- YHf₂Zr₃N₆ (space group P-1), neutral Zr-on-Hf antisite defect (Zr_Hf), 36-atom supercell: r2SCAN meta-GGA average DOS within approximately ±0.4 eV of the Fermi level 0.294 states/eV per atom
- Pd (space group Fm-3m), Re substituting for Pd, 6.25% Re: HSE06 hybrid DFT average DOS within approximately ±0.4 eV of the Fermi level 0.898 states/eV per atom
- gamma′-Ni3Al (space group Pm-3m): BLYP average DOS within approximately ±0.4 eV of the Fermi level 0.903 states/eV per atom, spin polarization near the Fermi level -25.24 %, maximum site-projected spin moment 0.250 μ_B [observed: ordered moment 0.075 μB (cubic Cu3Au type (L1_2), for Ni, magnetisation)]
- A15 Mo₃Sn, substitutional Bi on the Sn site (Bi_Sn), substituted fraction x = 1/8: r²SCAN+SOC average DOS within approximately ±0.4 eV of the Fermi level 0.564 states/eV per atom
- HfZrO2 (space group P321): r2SCAN meta-GGA average DOS within approximately ±0.4 eV of the Fermi level 0.042 states/eV per atom, E_mix (ref. ZrO and HfO, both P-62m) 1.873 meV per atom
- Zr₅C₃Sn₂ (space group P-1): r²SCAN+SOC average DOS within approximately ±0.4 eV of the Fermi level 0.288 states/eV per atom
- Hf3Zr4TaN8 (space group R-3m), Pb substituting for Zr (site 1 of 2), 1 in 8: HSEsol average DOS within approximately ±0.4 eV of the Fermi level 0.270 states/eV per atom
- alpha-Pt₂Si, substitutional Zn on the Pt site (Zn_Pt), Zn doping level: 3.12%: r²SCAN-L average DOS within approximately ±0.4 eV of the Fermi level 0.308 states/eV per atom
- PdNiZn₅ (space group P4/mmm), neutral Ni vacancy (V_Ni), 28-atom supercell: r2SCAN meta-GGA average DOS within approximately ±0.4 eV of the Fermi level 0.336 states/eV per atom
- Sb₃Te₂Se₂ (space group C2/m): optB86b-vdW average DOS within approximately ±0.4 eV of the Fermi level 0.381 states/eV per atom
- Ba₂Al (space group I4/mmm): SOGGA11 (remark: doubtful: it relaxed to a cell whose proportions differ from the given one's by over 8%) average DOS within approximately ±0.4 eV of the Fermi level 1.003 states/eV per atom
- IrCo2NiAl4 (space group R-3m), Ge substituting for Al (next to 6 Al, 4 Co, 3 Ir and 1 Ni), 1 in 16: DFT-LDA average DOS within approximately ±0.4 eV of the Fermi level 0.538 states/eV per atom, spin polarization near the Fermi level -2.50 %, net spin magnetisation per cell 3.265 μ_B, maximum site-projected spin moment 0.307 μ_B
- Sc2AsSe (space group P63/mmc): r2SCAN meta-GGA average DOS within approximately ±0.4 eV of the Fermi level 0.428 states/eV per atom
- B2 VRu (space group Pm-3m): HISS average DOS within approximately ±0.4 eV of the Fermi level 1.065 states/eV per atom
- Mg₆Rh₂Pt (space group P-3m1), substitutional Cu on the Rh site (Cu_Rh), substituted fraction x = 1/8: MS-PBEl average DOS within approximately ±0.4 eV of the Fermi level 0.355 states/eV per atom
- La₄NP₂Bi (space group Cmcm): r2SCAN meta-GGA average DOS within approximately ±0.4 eV of the Fermi level 0.171 states/eV per atom
- Sr2Zn4AlSn3 (space group C222): HSEsol average DOS within approximately ±0.4 eV of the Fermi level 0.186 states/eV per atom
- Ti₂InN MAX phase: BEEF-vdW average DOS within approximately ±0.4 eV of the Fermi level 0.545 states/eV per atom
- A15 V₃Au, substitutional Ge on the Au site (Ge_Au), substituted fraction x = 1/8: GGA-PBEsol average DOS within approximately ±0.4 eV of the Fermi level 1.294 states/eV per atom
- Hf2AgS4 (space group Fd-3m), Au substituting for Ag, 12.5% Au: r²SCAN+SOC average DOS within approximately ±0.4 eV of the Fermi level 0.357 states/eV per atom
- Sr₂Pt₃AuSi₄ (space group P-4m2): HISS average DOS within approximately ±0.4 eV of the Fermi level 0.332 states/eV per atom
- alpha-MoB₂ (space group P6/mmm), substitutional Ta on the Mo site (Ta_Mo), substituted fraction x = 1/8: rMS-RPBEl average DOS within approximately ±0.4 eV of the Fermi level 0.467 states/eV per atom
- HfIrRhSn (space group I-4m2), Ta substituting for Hf, 1 in 8: r2SCAN meta-GGA average DOS within approximately ±0.4 eV of the Fermi level 0.475 states/eV per atom
- Rh2ZnPdBi8 (space group I4/mmm): r²SCAN-L (remark: doubtful) average DOS within approximately ±0.4 eV of the Fermi level 0.384 states/eV per atom